Task: estimate the r2SCAN result for a random alloy of Co2Fe0.5V0.5Al in Fm-3m, #225.
Answer: average volume per atom 11.5 Å³ per atom

Task: estimate the r²SCAN+rVV10 result for monoclinic SrSb2F10 in Cc, #9.
Answer: average volume per atom 14.6 Å³ per atom

Task: estimate the r2SCAN result for a random alloy of Nb0.75Cr2.25B4 in Immm, #71.
Answer: average volume per atom 8.8 Å³ per atom

In the lab, VO(TeO3) (P21/c) shows a volume of 12.78 Å³/atom (diffraction).
Q: What does r²SCAN+U give for alpha-VO(TeO3) in P21/c, #14?
A: The average volume per atom is 12.8 Å³ per atom.

Q: What does r2SCAN give for a random alloy of Nb2Al0.75In0.25C in P63/mmc, #194?
A: The average volume per atom is 14.9 Å³ per atom.

Task: estimate the r2SCAN result for a random alloy of Ca0.7Sr1.3CuO3 in Immm, #71.
Answer: average volume per atom 13.8 Å³ per atom

Q: What does r²SCAN+rVV10 give for orthorhombic BaSrZn3 in Cmcm, #63?
A: The average volume per atom is 29.2 Å³ per atom.

Q: What does r2SCAN give for a random alloy of Cu2Hg0.5Mn0.5SnS4 in I-42m?
A: The average volume per atom is 20.8 Å³ per atom.

Task: estimate the r2SCAN result for a random alloy of Sn0.881Ti0.119O2 in P42/mnm.
Answer: average volume per atom 11.9 Å³ per atom

Q: What does r2SCAN give for a random alloy of Np0.267Sc0.733N in Fm-3m, #225?
A: The average volume per atom is 12.4 Å³ per atom.

Task: estimate the r²SCAN+rVV10 result for tetragonal MgHg2Cd2Se5 in I-4m2, #119.
Answer: average volume per atom 28.1 Å³ per atom

Q: What does r²SCAN+rVV10 give for triclinic ScPSe2S2 in P-1, #2?
A: The average volume per atom is 24.0 Å³ per atom.